First-principles data

When HfAlC₂ (R3̄m) is calculated with MS2, the density of states within about 0.2 eV of the Fermi energy is 0.515 states/eV per atom and the average vF is 4.619 10⁵ m/s.
When BN (boron nitride) (F4̄3m) (under biaxial strain of +2% in the (001) plane, other dimensions fixed) is calculated with GW (G0W0@LDA), the theoretical min. direct gap is 10.53 eV. Experiment gives BN (hexagonal (layered), P63/mmc) a smallest direct gap of 6.42 eV (film, 300 K, photocurrent excitation spectroscopy).